{"compound": "lithium metaborate (LiBO2)", "space_group": "Pna2_1", "system": "temperature: 300", "method": "DFT (r2SCAN)", "phonon thermal conductivity along the c axis at 300 K from r2SCAN Boltzmann transport calculations [W/(m K)]": 38.18}
{"compound": "ZrSnO4", "space_group": "Cmmm", "system": "temperature: 300", "method": "DFT (r2SCAN)", "phonon thermal conductivity along the c axis at 300 K from r2SCAN Boltzmann transport calculations [W/(m K)]": 39.33}
{"compound": "Pb2TeSe", "space_group": "R-3m", "system": "temperature: 300", "method": "r2SCAN+rVV10", "phonon thermal conductivity along the c axis at 300 K from r2SCAN Boltzmann transport calculations [W/(m K)]": 1.26, "observed": "PbTe0.5Se0.5 (alloy, Fm-3m): thermal conductivity = 0.88 W/(m K) (295 K, less the electrons' part)"}
{"compound": "HfO4Pt", "space_group": "Imma", "system": "temperature: 300", "method": "DFT (r2SCAN)", "phonon thermal conductivity along the c axis at 300 K from r2SCAN Boltzmann transport calculations [W/(m K)]": 15.20}